Simulation summary

LAK predicts that B2 LuIr (Pm-3m) has a volume of 19 Å3/atom. In the lab, it shows a volume of 18.46 Å³/atom (diffraction).
BEEF-vdW predicts that hexagonal close-packed Tl has a volume of 33 Å3/atom. In experiments on Tl (P63/mmc), the volume is 28.04 Å³/atom (5 K, diffraction).
hybrid DFT (HSE06) gives Cr2(SO4)3 (R-3) a volume of 13 Å3/atom. In experiments on it, the volume is 12.30 Å³/atom (diffraction).
MS2 gives gamma-LiAlO₂ a volume of 10 Å3/atom. Experiment gives it a volume of 10.52 Å³/atom (diffraction).
r2SCAN0 gives SmRh2 (Fd-3m) a volume of 18 Å3/atom. Experimentally, it has a volume of 17.61 Å³/atom (diffraction).
LAK gives perovskite KNiF3 (Pm-3m) a volume of 13 Å3/atom.
SCAN predicts that delafossite CuGaO₂ has a volume of 11 Å3/atom. Experiment gives it a volume of 11.32 Å³/atom (diffraction).
r2SCAN+D3 predicts that Te1 Tl2 (C2/c, monoclinic) has a volume of 34 Å3/atom. In the lab, Te1 Tl2 (C2/c) shows a volume of 32.68 Å³/atom (293 K, diffraction).
rev-vdW-DF2 gives Cu2 O2 Sr1 (I4₁/amd, tetragonal) a volume of 15 Å3/atom.
revTPSS gives Co3O4 (Fd-3m) a volume of 9 Å3/atom. When it is measured, the volume is 9.37 Å³/atom (diffraction).
revTPSS predicts that tetragonal Mn₂B has a volume of 9 Å3/atom. Measurements on it find a volume of 9.29 Å³/atom (diffraction).
DFT (PBEsol) predicts that Cr3Si (Pm-3n) has a volume of 11 Å3/atom. When it is measured, the volume is 11.81 Å³/atom (diffraction).
revPBE+D3 gives FeSi-type ReSi a volume of 13 Å3/atom. In experiments on it, the volume is 13.61 Å³/atom (diffraction).
rVV10 predicts that MoSi2-type OsAl₂ has a volume of 14 Å3/atom.
r2SCAN+D4 predicts that akimotoite (MgSiO₃) (R-3, rhombohedral) has a volume of 9 Å3/atom. When MgSiO3 (R-3) is measured, the volume is 8.75 Å³/atom (diffraction).
DFT (r2SCAN) predicts that Sc5Pb3 (P63/mcm) has a volume of 24 Å3/atom. Experiment gives it a volume of 23.90 Å³/atom (diffraction).